Calculated properties

crystal  symmetry  case  method  calculated band gap [eV]  measured
tetragonal GaLiO₂  P4/mmm  -1.6% [001] uniaxial strain  GW (G0W0 from PBEsol)  3.87  unstrained GaLiO2 (Pna21): band gap 5.6 eV (powder, optical band gap)
monoclinic ordered Mg₀.₅Zn₀.₅O  C2/m  -  DFT (r2SCAN)  2.88  Mg0.5Zn0.5O (alloy): band gap 4.5 eV (film, metastable solid solution)